Calculated properties

Mg₂ZnCdTi₂O₈ in Imm2 by DFT-PBEsol → E_form -2.50 eV per atom
rhombohedral LaFeO₃ in R-3c, at p = 5 GPa by PBEsol+DMFT → maximum PM-phase persistent d-shell moment 4.604 μB, max. d-shell μ_inst 4.639 μB
ordered Cu₃Al₀.₅Ga₀.₅ in P-6m2 by PET-MAD-S 1.6 (machine-learned potential) (remark: without LO-TO splitting) → highest phonon wavenumber at q = 0 (without LO–TO splitting) 306 cm⁻¹
AgAl₂O₃Br in Cm by MGGAC → effective mass of electrons 0.38 mₑ
CsTlTeSe₄ in Cm by MACE-MPA-0 (machine-learned potential) → cell volume per atom 35.4 A^3/atom
RhSn in P6₃/mmc by DFT-PBEsol → cell volume per atom 18.8 A^3/atom; vs measured: RhSn (P213): volume 16.90 Å³/atom (diffraction)
Sr₂SbSnAs in P2₁/m by HISS → calculated bandgap 0.85 eV
ordered MgTe₀.₇₅Se₀.₂₅ in Pmm2 by HSE06+BSE → refractive index at λ = 589 nm from the Bethe–Salpeter equation 2.626
RbCO₃ in R-3c, (11-20)-plane biaxial strain: -2.4% by DFT-r2SCAN → total energy per atom referenced to zero strain 1.505 meV atom⁻¹, mean in-plane stress σ∥ (positive = tensile) -0.518 GPa
ZrCu2Ga in Fm-3m by optB88-vdW → calculated bandgap 0.00 eV
Sr2PdCu in R3m, -3% biaxial strain in the (11-20) plane by r2SCAN+SOC → cell volume per atom 31.0 A^3/atom
CaGa₂SiPN₃ in Cm by SevenNet-0 (machine-learned potential) → B0 88 GPa
InTaO₄ in C2/m, under uniaxial strain of -0.75% in the [010] direction by DFT-r2SCAN → longest center-to-vertex distance in the Ta coordination polyhedron 2.264 Å, average transverse strain 0.240 %
SrAl2TiO6 in R-3, on the lattice of BaAl2TiO6 by HSE06+BSE → exciton binding energy (lowest direct state) 1.538 eV, energy of the first bright exciton 3.717 eV, refractive index at λ = 589 nm from the Bethe–Salpeter equation 1.943
2H-CuAlO2 in P63/mmc, +1.6% biaxial strain in the (10-10) plane by HSEsol (remark: without LO-TO splitting) → highest phonon wavenumber at q = 0 (without LO–TO splitting) 864 cm⁻¹; vs measured: unstrained CuAlO2 (delafossite 3R, R-3m): highest zone-centre phonon 773 cm⁻¹ (powder, 300 K, Raman spectroscopy)
HfNb₂ in P-62m by DFT-HSE06 → average DOS within approximately ±0.2 eV of the Fermi level 1.097 states/eV per atom